1. PdSe (space group #135), on the r2SCAN structure: HSE06 hybrid DFT calculated minimum vertical gap between the valence and conduction bands 0.99 eV
2. Sb2O3 (space group #227): PBE0 calculated VBM–CBM gap 5.25 eV [observed: band gap 4.2 eV (senarmontite)]
3. KOH (space group #14): BLYP V/N 15.5 Å^3/atom [observed: volume 14.04 Å³/atom (diffraction)]
4. cubic perovskite KTaO3: LAK V/N 12.9 Å^3/atom [observed: volume 12.69 Å³/atom (298 K, diffraction)]
5. α-CsCl (space group Pm-3m): SCAN elastic constant C33 44.0 GPa, elastic constant C44 10.7 GPa, elastic constant C66 10.7 GPa [observed: C44 8.04 GPa (CsCl type, single crystal, 298 K, adiabatic)]
6. Cr2(SO4)3 (space group #148): BEEF-vdW lattice parameter a 8.239 angstrom, c 22.308 angstrom [observed: a = 8.124, c = 21.944 Å (diffraction)]
7. antifluorite K2S: r2SCAN meta-GGA formation enthalpy -1.26 eV atom⁻¹ [observed: formation enthalpy -376.56 kJ/mol (single crystal, 298 K)]
8. wolframite-type MgWO4: r2SCANh elastic constant C33 306 GPa, elastic constant C44 78.9 GPa, elastic constant C66 44.6 GPa
9. full-Heusler Ru2TiGe: optB86b-vdW formation enthalpy -0.70 eV atom⁻¹
10. Mn2O3 (space group #61): vdW-DF3-opt2 V/N 10.3 Å^3/atom [observed: volume 10.44 Å³/atom (diffraction)]
11. rock-salt ZrN (space group #225): MS2 bulk modulus K 266 GPa [observed: bulk modulus 248 GPa]
12. SmAlO3 perovskite, on the r2SCAN+D4 structure: r2SCAN meta-GGA optical dielectric constant 4.09
13. LuN (space group Fm-3m): OFR2 formation enthalpy -2.00 eV atom⁻¹ [observed: formation enthalpy -72.2 kcal/mol (NaCl type)]
14. alpha-Ti (space group P63/mmc): r2SCAN meta-GGA cohesive energy per atom 4.67 eV atom⁻¹ [observed: cohesive energy 473 kJ/mol (heat of atomization)]
15. orthorhombic CaZrO3 (space group Pnma): r2SCAN meta-GGA cohesive energy per atom 6.84 eV atom⁻¹
16. α-BeCl2 (space group #72): HSEsol lattice parameter a 5.654 angstrom, unit-cell parameter b 10.493 angstrom, c 5.192 angstrom [observed: a = 5.285, b = 9.807, c = 5.227 Å (diffraction, on the paper's own axes)]
17. LiBaF3 (space group #221): PBE0 calculated minimum vertical gap between the valence and conduction bands 9.50 eV [observed: band gap 9.8 eV]
18. L12 NbRh3: rev-vdW-DF2 lattice parameter a 3.872 angstrom [observed: a = 3.865 Å (L1_2)]
19. monoclinic CuF2 (space group P21/c): rev-vdW-DF2 V/N 11.8 Å^3/atom [observed: volume 11.57 Å³/atom (diffraction)]
20. Ti2SnC MAX phase: LAK rigidity modulus μ of the isotropic aggregate 98.6 GPa, E_iso 240 GPa, isotropic transverse contraction ratio 0.216, elastic constant C11 271 GPa, elastic constant C12 82.1 GPa, elastic constant C13 71.2 GPa [observed: shear modulus 83.9 GPa, Young's modulus 207.4 GPa, Poisson's ratio 0.24]
21. CrBr3 (space group #148): rev-vdW-DF2 lattice parameter a 6.331 angstrom, c 18.259 angstrom [observed: a = 6.27, c = 18.269 Å (rhombohedral layered, 300 K, hexagonal setting, X-ray powder diffraction)]
22. tetragonal TlSe (space group #140): r2SCAN meta-GGA formation enthalpy -0.38 eV atom⁻¹ [observed: formation enthalpy -14.57 kcal/mol (298 K)]
23. zinc-blende ZnS (space group F-43m): r2SCANh lattice parameter a 5.391 angstrom [observed: a = 5.41 Å (quoted from Landolt-Börnstein)]
24. skutterudite RhSb3: PBE+D3 elastic constant C33 189 GPa, elastic constant C44 47.4 GPa, elastic constant C66 47.4 GPa
25. B1 RbBr: r2SCAN+D4 lattice parameter a 6.897 angstrom [observed: a = 6.86 Å]
26. La3Se4 (space group I-43d): BEEF-vdW lattice parameter a 9.165 angstrom [observed: a = 9.048 Å (Th3P4 type)]
27. alpha-P4S3: revPBE (remark: it relaxed far from the starting structure) formation enthalpy -0.20 eV atom⁻¹ [observed: formation enthalpy -155 kJ/mol, or -0.229 eV/atom (298 K, relative to red phosphorus)]
28. defect chalcopyrite ZnGa2S4 (space group #82): r2SCANh lattice parameter a 5.311 angstrom, c 10.385 angstrom [observed: a = 5.274, c = 10.44 Å (defect chalcopyrite, 298 K, structure uncertain)]
29. BaAl4Se7 (space group #7): r2SCAN meta-GGA V/N 26.8 Å^3/atom [observed: volume 25.32 Å³/atom (93 K, diffraction)]
30. C15 CaAl2: optB88-vdW lattice parameter a 7.977 angstrom [observed: a = 8.04 Å (C15 (Cu2Mg type), diffraction)]
31. NaCl-type KBr: DFT (PBEsol) lattice parameter a 6.547 angstrom [observed: a = 6.578 Å (NaCl structure, x-ray diffraction)]
32. Mn3B4 (space group #71): DFT (PBEsol) V/N 7.7 Å^3/atom [observed: volume 8.24 Å³/atom (diffraction)]